compound & space group & case & theory & remark & volume [Å3/atom] & observed \\
\hline
tetragonal TiCo$_2$Al & P4/mmm, #123 & uniaxial [001] strain of -3% & DFT-PBEsol & - & 11.8 & - \\
ScGaN2 & P3m1 & - & PET-MAD-S 1.6 (machine-learned potential) & - & 10.3 & - \\
Sc2InGaO6 & P-6m2 & - & DFT-PBE & - & 12.4 & - \\
cubic SiFe$_2$Al & Fm$\bar{3}$m, #225 & - & PET-OMat-S (machine-learned potential) & - & 11.0 & - \\
ZrVSiGe & Pm & - & RPBE & - & 16.8 & - \\
tetragonal CrO & P4$_2$/mmc, #131 & (001) in-plane biaxial strain of -1.6% & CHGNet 0.3.0 (machine-learned potential) & - & 12.4 & - \\
orthorhombic Ca$_2$YTaF$_{12}$ & C222, #21 & - & DFT-PBEsol & - & 13.0 & - \\
tetragonal TaSbSe$_5$ & I4mm, #107 & - & DFT-PBEsol & - & 44.7 & - \\
orthorhombic MnFePtPd & Pmmm, #47 & - & SevenNet-0 (machine-learned potential) & - & 13.8 & - \\
trigonal CrCuSeTe & P3m1, #156 & uniaxial [0001] strain of -0.8% & DFT-PBEsol & - & 18.7 & - \\
orthorhombic ordered Sn$_{0.5}$Ge$_{0.5}$Te$_2$ & Cmmm, #65 & - & MACE-MPA-0 (machine-learned potential) & doubtful: it relaxed to a cell whose proportions differ from the given one's by over 8% & 33.5 & - \\
monoclinic ordered Ga$_{0.75}$Al$_{0.25}$P$_{0.5}$As$_{0.5}$ & Pm, #6 & (001) in-plane biaxial strain of -0.8% & DFT (LDA) & - & 20.7 & - \\
monoclinic ZrS$_2$ & P2$_1$/c, #14 & - & PET-OMat-S (machine-learned potential) & - & 21.0 & - \\
Sr2TiNbO6 & I4/m & +1% uniaxial strain along [100] & MACE-MPA-0 (machine-learned potential) & - & 13.0 & - \\
CuAu-ordered GaAlN2 & P-4m2 & -3% uniaxial strain along [001] & revTPSS & - & 10.9 & - \\
monoclinic ordered Na$_{0.5}$Li$_{0.5}$MnO$_2$ & P2, #3 & - & SevenNet-0+D3(BJ) (machine-learned potential) & - & 10.3 & - \\
L10 TiGa & - & uniaxial [001] strain of -2.4% & DFT-PBEsol & - & 15.0 & - \\
rhombohedral Zr$_3$Sn$_3$N$_8$ & R$\bar{3}$m, #166 & - & DFT-PBE & - & 13.6 & - \\
trigonal Pb$_2$V$_2$Te$_5$ & P$\bar{3}$m1, #164 & - & rVV10 & - & 30.4 & - \\
orthorhombic AuScSn$_2$O$_6$ & Pmm2, #25 & P = 10 GPa & PET-MAD-S 1.6 (machine-learned potential) & - & 12.3 & - \\
ZrTiSi2 & Pmmn & - & PET-OMat-S (machine-learned potential) & - & 16.7 & - \\
hexagonal ordered Ti$_2$In$_{0.5}$Al$_{0.5}$C & P$\bar{6}$m2, #187 & - & PET-OMAD-S (machine-learned potential) & - & 14.1 & - \\
tetragonal ordered LiIn$_{0.5}$Al$_{0.5}$Se$_2$ & I$\bar{4}$, #82 & - & PET-MAD-S 1.6 (machine-learned potential) & - & 24.8 & - \\
rock-salt LaS & - & P = 1 GPa & DFT-PBE & - & 25.1 & LaS (Fm-3m) at ambient pressure: volume 25.08 Å³/atom (diffraction) \\